ferrous bromide (FeBr2) (P-3m1), on the r2SCAN+U+rVV10 structure / HSE06 (remark: on the structure from r²SCAN+U+rVV10, of the electrons alone, at long wavelengths) / refractive index 1.98 / birefringence 0.225
merenskyite (palladium ditelluride) / PBEsol / formation energy -0.4 eV per atom [experimental value: formation enthalpy = -75.75 kJ/mol, or -0.2617 eV/atom (298.15 K, solution calorimetry)]
orthorhombic antimony(III) selenide (Pnma) / r2SCAN+D3 (remark: without LO-TO splitting) / highest zone-center phonon frequency 232 cm⁻¹ [experimental value: highest zone-centre phonon = 213.3 cm⁻¹ (orthorhombic Pbnm, single crystal, Raman spectroscopy)]
scheelite-type BaWO4 (I41/a) / B3LYP (remark: of the electrons alone, at long wavelengths) / refractive index 1.75 / birefringence 0.00522 [experimental value: refractive index = 1.84]
terbium tetraboride (TbB4) (P4/mbm) / vdW-DF-cx / elastic constant C33 441 GPa / elastic constant C44 116 GPa / elastic constant C66 132 GPa
lead chromate (PbCrO4) (P21/c) / revPBE, Reuss's bound, as under hydrostatic pressure (remark: it relaxed far from the starting structure) / bulk modulus 15 GPa [experimental value: bulk modulus = 57 GPa (powder, 295 K, X-ray diffraction in a diamond cell)]
LiCu3TiS4 (P-43m) / BEEF-vdW / volume 19 Å³ per atom
rubidium tetrachlorocuprate (Rb2CuCl4) (Cmce) / r2SCAN+U+rVV10 / volume 28 Å³ per atom [experimental value: volume = 28.70 Å³/atom (diffraction)]
wurtzite magnesium telluride (P63mc), on the r2SCAN+rVV10 structure / evGW0 / calculated least direct gap 4.30 eV [experimental value: band gap = 3.49 eV (β, wurtzite, direct)]
carbon (C) (Fd-3m) / B3LYP / electronic permittivity 5.51 [experimental value: electronic permittivity = 5.7 (diamond, square of refractive index)]
LiZnP (F-43m) / HSE06+D3 / formation energy -0.7 eV per atom
Ba2GdInTe5 (Cmc21) / r2SCAN+D3 (remark: in its own antiferromagnetic order) / net magnetic moment 0.0 μB per atom
A-type cerous oxide, on the r2SCAN+U structure / mBJ / calculated band gap 1.5 eV [experimental value: optical gap = 2.4 eV (at an unstated temperature, on a single crystal)]
tetraiodosilane (SiI4) (Pa-3) / HSE06 / calculated band gap 4.0 eV
indium(III) antimonide (InSb) / LAK / volume 38 Å³ per atom [experimental value: volume = 33.98 Å³/atom (diffraction)]
tantalum pentachloride (TaCl5) (C2/m) / BLYP (remark: it relaxed far from the starting structure) / formation energy -1.5 eV per atom [experimental value: formation enthalpy = -859 kJ/mol (monoclinic, 298 K)]